Computed values

Compound  Symmetry  System  Functional  Remark  Calculated band gap [eV]  experimental value
triclinic As2S3  P-1  uniaxial strain ε = +1.5% along [010]  PBEsol+D3  -  1.86  unstrained As2S3 (monoclinic, P21/c): band gap 2.5 eV
M'-type YTaO4  -  strained +1.2% in shear between [010] and [001]  HSE06  -  5.76  unstrained YTaO4 (P2/c): band gap 5.1 eV (powder, absorption edge and luminescence excitation)
trigonal Ba2MgSb2  P-3m1  -  HSE06+SOC  doubtful: the k-points may have missed a band edge, or a crossing of bands  0.24  -
monoclinic Y2Mn2Ga2B  C2/m  (100)-plane biaxial strain: +1%, cell clamped out of plane  HISS  doubtful: it relaxed to a cell whose proportions differ from the given one's by over 8%  0.00  -
Ga6P2AsSb3  P3m1  on the lattice of Al6P2AsSb3  TASK  -  0.00  -
tetragonal Al2SSe2  I4_1md  at p = 2 GPa  LMBJ  -  3.49  -
HfAu4Cd  C2/m  on the lattice of HfAu4Zn  HISS  -  0.00  -
rhombohedral Zn4Pb3Se3Te4  R3m  at the lattice parameters of Zn4Hg3Se3Te4  HSE06  -  0.69  -